compound; symmetry; system; observed; theory; remark; result
perovskite ScGdO3; -; -; -; MS2; -; maximum spin magnetic moment on a single atom 6.828 Bohr magnetons
indium silver oxide InAg3O2; Pmma; -; -; r²SCAN; -; D(E) averaged from about 0.4 eV below to about 0.4 eV above E_F 0.153 states/eV per atom
hafnium zirconium nitride HfZrN2; P4/mmm; P4/mmm ordering, 22% unlike pairs; -; PW91; doubtful: it includes the strain energy of another functional's geometry; E_form -2.00 eV per atom
In2GaBi3; P3m1; -; -; SCAN; doubtful: it includes the strain energy of another functional's geometry; E_form -0.03 eV per atom
hafnium tantalum titanium silicide HfTaTi2Si4; Pmm2; under 3 GPa; -; vdW-DF-cx; -; D(E) averaged from about 0.2 eV below to about 0.2 eV above E_F 0.561 states/eV per atom
Sn2Si3Ge5; I-4m2; -; -; MACE-MPA-0 (machine-learned potential); without LO-TO splitting; highest phonon wavenumber at q = 0 (without LO–TO splitting) 300 cm⁻¹
CrMnSi2; P21; +3% uniaxial strain along [010], other dimensions held; -; SevenNet-l3i5 (machine-learned potential); -; "strain energy per atom 8.511 meV/atom; σ (uniaxial, tension positive) 7.343 GPa"
Ga2B2N3Sb; Pmm2; -; -; rev-vdW-DF2; -; V/N 15.0 A^3/atom
calcium cobalt oxide CaCo4O8; R-3m; under uniaxial strain of -1% in the [0001] direction; -; GGA-PBE; -; calculated band gap E_g 0.00 eV
monoclinic KO3Cl; -; -; formation enthalpy = -397.7 kJ/mol, or -0.8244 eV/atom (298.15 K, National Bureau of Standards evaluation of thermochemical measurements); MACE-MPA-0 (machine-learned potential); -; E_form -0.93 eV per atom
manganese cadmium zinc oxide MnCdZn2O4; Pm; -; -; MACE-MPA-0 (machine-learned potential); without LO-TO splitting; highest phonon wavenumber at q = 0 (without LO–TO splitting) 488 cm⁻¹
SiGe; P6_3/mmc; -; -; GFN1-xTB (tight binding); -; compression modulus 105 GPa
L12 FeNi3; Pm-3m; -4.5% biaxial (001) strain at constant perpendicular cell length; unstrained FeNi3 (Cu3Au type (L1_2), Pm-3m): ordered moment = 2.97 μB (for Fe, 298 K, neutron diffraction and magnetization); LDA; -; "Fermi-level density of states 0.736 states/eV per atom; ⟨v_F⟩ 3.168 10⁵ m/s; spin polarization ratio near the Fermi energy -57.74 %; maximum spin magnetic moment on a single atom 2.701 Bohr magnetons"
NiSb2VO6; P2_1/c; -; -; r²SCAN; -; net spin moment 0.30 μ_B/atom
WReSSe3; -; sheet; -; r²SCAN; doubtful: it includes the strain energy of another functional's geometry; E_form -0.42 eV per atom
alpha-CsSnI3; Pm-3m; +1.2% uniaxial strain along [111]; unstrained CsSnI3 (α, cubic perovskite, Pm-3m): a = 6.219 Å (high-temperature phase, stable above 426 K); r²SCAN; -; "unit-cell edge length a 6.250 Å; mass per unit volume 4.302 g/cm^3; average nearest-neighbor distance 3.379 Å; minimum first-shell distance around Cs 4.395 Å; longest Cs bond length in the first coordination shell 4.443 Å; ⟨ε_⊥⟩ -0.435 %"
LiNbO3-type TaLiO3; -; under uniaxial strain of -0.75% in the [11-20] direction; -; PET-MAD-S 1.6+D3(BJ) (machine-learned potential); without LO-TO splitting; highest phonon wavenumber at q = 0 (without LO–TO splitting) 914 cm⁻¹
Bi3SbSTe5; P1; +2.25% [010]/[100] shear strain; -; PBE+D3; -; calculated smallest direct gap 0.252 eV
ScCdInO4; Imma; +3% uniaxial strain along [100], other dimensions held; -; GGA-PBE; -; "average nearest-neighbor distance 2.186 Å; minimum first-shell distance around In 2.219 Å; longest In bond length in the first coordination shell 2.244 Å"
ZrAl; P4/mmm; +1.6% uniaxial strain along [001], other dimensions held; -; LDA; -; "D(E) averaged from about 0.2 eV below to about 0.2 eV above E_F 0.757 states/eV per atom; ⟨v_F⟩ 4.910 10⁵ m/s; strain energy per atom 2.383 meV/atom; σ (uniaxial, tension positive) 2.547 GPa"
orthorhombic ZnSb; Pbca; -; volume = 24.41 Å³/atom (diffraction); GGA-PBEsol; -; V/N 23.8 A^3/atom
A15 PtMo3; Pm-3n; -; -; SCAN; doubtful: it includes the strain energy of another functional's geometry; E_form -0.19 eV per atom
magnesium zinc oxide MgZnO2; P4/mmm; +1.5% equibiaxial strain in (001); -; GGA-PBEsol; -; V/N 9.7 A^3/atom
barium zirconium tin oxide Ba3ZrSn2O9; Cmmm; -1.5% equibiaxial strain in (001); -; rigid-ion Morse (force field); -; V/N 14.0 A^3/atom